DFT results

According to rMS-RPBEl, RhSrAs (No. 198) has a V/N of 23.6 Å³ per atom. At the LAK level, Al₅InSbAs₅ (No. 156) (at 4 GPa) shows a V/N of 24.3 Å³ per atom. At the EAM (force field) level, Ta4Mo (R-3m) shows a V/N of 17.5 Å³ per atom. At the PBEsol level, Ru2PdNiSiGe3 (P1) (P1 order with 50% unlike pairs) shows a V/N of 14.2 Å³ per atom. According to PBEsol, ordered Cd₀.₅Hg₀.₂₅Zn₀.₂₅S (No. 1) has a V/N of 23.4 Å³ per atom. In the lab, unstrained As2Se3 (C2/m) shows a volume of 23.13 Å³/atom (diffraction). According to HSE06+D3, diarsenic triselenide (No. 12) (+2% uniaxial strain along [010]) has a V/N of 24.2 Å³ per atom. According to PET-MAD-S 1.6 (machine-learned potential), HfMgN₂ (No. 156) (-1.5% biaxial strain in the (11-20) plane) has a V/N of 12.1 Å³ per atom. At the PBEsol level, wurtzite-stannite CZGeS shows a V/N of 18.3 Å³ per atom.